With r2SCAN+rVV10, we obtain for FeIn2Se3S [R3m] a volume per atom of 25 Å3/atom. With r2SCAN+rVV10, we obtain for BiAl2Se5 [P21/c] a volume per atom of 28 Å3/atom. Calculations on Ba$_6$Si [#164] with r2SCAN meta-GGA yield a volume per atom of 61 Å3/atom. Calculations on antiperovskite Mg3AsN [Pm-3m] with r2SCAN meta-GGA yield a volume per atom of 15 Å3/atom. Calculations on TaW2Ge [C2/m] with r2SCAN meta-GGA yield a volume per atom of 16 Å3/atom. With r2SCAN meta-GGA, we obtain for BaW$_2$O$_7$ [#15] a volume per atom of 14 Å3/atom. Calculations on ZnS [R3m] (no spin) with r2SCAN+rVV10 yield a volume per atom of 17 Å3/atom. As measured, ZnS (16-layer polytype, P63mc) has a volume of 19.78 Å³/atom (diffraction). Calculations on MnFe [#59] with r2SCAN meta-GGA yield a volume per atom of 13 Å3/atom. Calculations on NaCoTaO4 [Pbcn] with r2SCAN+U yield a volume per atom of 12 Å3/atom. Calculations on Sr$_2$MnZrO$_6$ [#225] with r2SCAN+U yield a volume per atom of 12 Å3/atom. Calculations on KScTe$_2$ [#166] with r2SCAN+rVV10 yield a volume per atom of 32 Å3/atom. Calculations on BaCr5Fe3 [P-3m1] with r2SCAN meta-GGA yield a volume per atom of 18 Å3/atom. With r2SCAN+rVV10, we obtain for Ba3Zn2O5 [P21/m] a volume per atom of 16 Å3/atom. With r2SCAN+rVV10, we obtain for CoSiTe$_4$ [#4] a volume per atom of 26 Å3/atom. Calculations on TiO(NO3)2 [P-3] with r2SCAN+rVV10 yield a volume per atom of 10 Å3/atom. Calculations on PdGa2O5 [C2/m] with r2SCAN meta-GGA yield a volume per atom of 12 Å3/atom. With r2SCAN meta-GGA, we obtain for Ca$_3$Mn$_2$Ni$_4$As$_6$ [#139] a volume per atom of 18 Å3/atom. Calculations on LaCuO3 [Pm-3m] with HSE06 hybrid DFT yield a volume per atom of 11 Å3/atom. As measured, LaCuO3 (P4/mmm) has a volume of 11.59 Å³/atom (diffraction). Calculations on MgReN$_3$ [#39] with r2SCAN meta-GGA yield a volume per atom of 18 Å3/atom. Calculations on Na$_5$LiB$_6$O$_{12}$ [#5] with r2SCAN meta-GGA yield a volume per atom of 8 Å3/atom. With r2SCAN meta-GGA, we obtain for KLi$_3$ThO$_4$ [#62] a volume per atom of 14 Å3/atom. With r2SCAN meta-GGA, we obtain for InVO$_4$-III a volume per atom of 14 Å3/atom. As measured, it has a volume of 13.53 Å³/atom (diffraction). With r2SCAN meta-GGA, we obtain for BaY2WTe6 [P-1] a volume per atom of 37 Å3/atom. With r2SCAN meta-GGA, we obtain for Mn$_2$GaSi [#139] a volume per atom of 13 Å3/atom. With r2SCAN meta-GGA, we obtain for TiMn$_2$Rh [#123] a volume per atom of 14 Å3/atom. Calculations on Ti$_2$RuO$_6$ [#14] with r2SCAN+U yield a volume per atom of 11 Å3/atom. With r2SCAN+rVV10, we obtain for NbRuWTe$_6$ [#190] a volume per atom of 29 Å3/atom. Calculations on AlTi$_3$O$_6$ [#33] with r2SCAN meta-GGA yield a volume per atom of 11 Å3/atom. With r2SCAN meta-GGA, we obtain for Zr$_3$O$_2$ [#38] a volume per atom of 15 Å3/atom. Calculations on KCr$_2$OF$_5$ [#123] with r2SCAN+U yield a volume per atom of 13 Å3/atom. Calculations on V$_4$Ga$_3$Ge [#123] with DFT (PBEsol) yield a volume per atom of 14 Å3/atom. Calculations on VB$_2$O$_4$ [#15] with r2SCAN+U yield a volume per atom of 8 Å3/atom.